monoclinic La3PTe2 (C2/m, monoclinic) | DFT-r2SCAN | net magnetic moment: 0.00 μB/atom
SrZnSbF (P4/nmm) | DFT-r2SCAN | bulk modulus: 51 GPa
BiScO3 (C2/c) | DFT-r2SCAN | lattice thermal conductivity in r2SCAN at 300 K in the best direction: 2.90 W/(m K)
Ba2Ni2Zn (R-3m) | r²SCAN+rVV10 | formation energy: -0.10 eV/atom
chalcopyrite MgSiP2 (I-42d) | HSEsol | volume: 20.5 Å³/atom; vs experiment: volume = 20.65 Å³/atom (diffraction)
hexagonal Al3BC3 (P63/mmc, hexagonal) | r²SCAN with the gap of HSE06, with independent particles | film's extinction coefficient k at 248 nm: 1.00 | film's refractive index n at 248 nm: 3.37
monoclinic Hf8C3N2 (C2/m, monoclinic) | DFT-r2SCAN | computed band gap: 0.00 eV
orthorhombic TlBe2Zr2 (Cmmm, orthorhombic), (041) facet | DFT-r2SCAN | work function: 4.10 eV
orthorhombic Y2Se (Cmcm, orthorhombic) | r²SCAN, from the Fermi surface | mean plasma frequency: 2.58 eV
Ta6Mo5Co (Immm), (101) surface | DFT-r2SCAN | work function: 4.13 eV
rhombohedral HfIn3O6 (R-3, rhombohedral) | isotropic Eliashberg theory in r²SCAN | superconducting temperature by isotropic Eliashberg theory in r2SCAN: 5.7 K
Er3CSe2 (Immm) | DFT-PBEsol | phonon-limited resistivity at 300 K: 47.8 μΩ cm